* Al2SSe2 in P-3m1, #164: rev-vdW-DF2 ΔHf -0.91 eV atom⁻¹
* Zr3GeO8 in I-42m, #121, -0.8% [001] uniaxial strain: GGA-PBEsol average volume per atom 10.8 Å3/atom [experiment: unstrained Zr3GeO8 (I-42m): volume = 10.91 Å³/atom (diffraction)]
* CoCuAuNi2 in P4mm, +1.6% biaxial strain in the (001) plane: DFT-LDA DOS within ~0.2 eV of EF 0.993 states/eV per atom, spin polarization ratio near the Fermi energy -56.56 %, maximum local spin moment 1.708 μB
* Pt4TiS4Se6 in P3m1, #156: rev-vdW-DF2 ΔHf -0.57 eV atom⁻¹
* LiBiO2 in P63/mmc: GGA-PBEsol (remark: without LO-TO splitting) highest optical phonon frequency at Γ 858 cm^-1
* CdRb2Si in Cmcm, #63: HSE D_calc 3.437 g cm⁻³, avg. NN distance rNN 3.155 Å, lattice constant a 11.06 Å, unit cell dimension b 8.297 Å, c-axis lattice parameter 6.559 Å, Si-site bond length averaged over the 2 nearest neighbours 2.564 Å
* ReLi2Cl6 in P-31m, #162, lattice fixed to that of Li2ReBr6: r²SCAN+rVV10 bulk elastic modulus 4 GPa
* MnP-type NiSi in Pnma, #62, [001]–[100] shear strain: +5.4%: HSEsol DOS within ~0.2 eV of EF 0.186 states/eV per atom
* NiAg3Cu4 in P2/m: EAM (force field) average volume per atom 14.2 Å3/atom
* Pt3VSe6Te2 in P3m1, #156, +1% [11-20] uniaxial strain: r²SCAN+D3(BJ) average volume per atom 21.8 Å3/atom
* Pb2RuCaO6 in R-3, #148, R-3 chemical order, 57% hetero-pairs: r²SCAN+rVV10 magnetization M 0.20 μB per atom
* NiCo2Mn in I-4m2, #119: PBEsol+DMFT highest long-lived on-site d-electron moment in the paramagnetic (PM) phase 2.201 μB, largest instantaneous d-shell magnetic moment 2.836 μB